Calculated properties

Formula  Space group  System  experimental value  Method  IP [eV]
monoclinic ordered Zr0.5Ti0.5O2 (001) surface  P2/c, monoclinic  10.2 Å film  -  vdW-DF-cx  6.2
Ge2SeTe  Cm  (010) surface, 6.1 Å film  -  HSE06  5.3
elpasolite Cl6Cs2InNa (110) surface  -  7.4 Å film  -  PBEsol+D3  6.7
zinc-blende GaP (110) surface  -  5.8 Å film  ionisation energy = 6.01 eV ((110) face)  PBE  5.4